First-principles data

PBEsol, for the best-conducting or the mean polarisation predicts that Ni2P (dinickel phosphide) (Fm-3m) (wavelength: 633, thickness: 10) (remark: above a zero of ε1 at 2.09 eV that is too damped to count) has an energy of the first plasmon for the polarisation of highest conductivity or averaged over polarisations of 22.15 eV.

Boltzmann equation in PET-MAD, on a structure that the potential relaxed and DFT didn't predicts that ZnCo2O4 (zinc cobaltite) (P2/m) (temperature: 300) has a wave-like tunneling fraction of κ_L at 300 K from the Boltzmann transport equation with a machine learning potential of 2 %, a four-phonon scattering fraction for heat-carrying phonons at 300 K (BTE, MLIP) of 11 % and a phonon mean free path at which the normalized cumulative κ_L reaches 0.5 (BTE with an MLFF, T = 300 K) of 9.6 nm.

r²SCAN+rVV10 gives TiOF2 (titanyl fluoride) (Cc) (remark: without LO-TO splitting) a top zone-centre optical mode of 976 cm⁻¹.

r²SCAN's bands with HSE06's correction to the gap (with spin-orbit coupling) gives calcite-type indium(III) borate (temperature: 300, carriers: electrons, doping: 19) a calculated band gap with SOC of 4.70 eV. Measurements on InBO3 (R-3c) find a band gap of 5.4 eV (powder).

HSE06 predicts that Cu1 Ge1 Li3 S4 (P-42m) has a calculated E_g^dir of 1.64 eV.

r²SCAN+rVV10 predicts that Ge1 In2 Li2 Se6 (Cc) has a largest principal effective mass of holes of 1.87 m_e, a VB1–VB2 splitting at the VBM of 0.04 eV, a minimum energy separation to the next conduction band for states near the CBM of 0.49 eV, a minimum energy spacing between the highest and second-highest valence bands near the band edge of 0.00 eV, an absolute CBM offset between spin channels of 0.00 eV and an abs(E_v↑ − E_v↓) of 0.00 eV.

r2SCAN gives ZrTa3P4 (P-6m2) a cell volume per atom of 16.5 Å³/atom.

r2SCAN gives Al3 Dy2 La10 Sn1 (Pm) an E_form of -0.32 eV per atom.

r²SCAN+D4 gives LiICl4 (P4/n) a static dielectric constant κ of 8.5.

r2SCAN predicts that K2ZnO2 (I4/mmm) has a cell volume per atom of 20.0 Å³/atom.

the Wannier-Mott model (on r²SCAN's masses and permittivity) gives As2 Cd1 Mg2 (I-42d) a Wannier-Mott exciton radius of 65.4 Å and an exciton binding energy E_b (Wannier–Mott model) of 0.012 eV.

r2SCAN predicts that Al3 Ru2 (I4/mmm) has a cell volume per atom of 13.5 Å³/atom.

a learned potential, Reuss's bound at 300 K, on a structure that the potential relaxed and DFT didn't predicts that C1 Sb1 Zr2 (P6_3/mmc) has a Reuss-averaged bulk modulus B_R at 300 K (ML potential) of 146.5 GPa.

r2SCAN predicts that niobium iron antimonide half-Heusler has a cell volume per atom of 17.3 Å³/atom.

r²SCAN+rVV10 gives B1 N1 Zn1 (P-3m1) an E_form of -0.91 eV per atom.

r²SCAN, for the best-conducting or the mean polarisation gives BaSb2Po5 (P4/mmm) an energy of the first plasmon for the polarisation of highest conductivity or averaged over polarisations of 4.26 eV.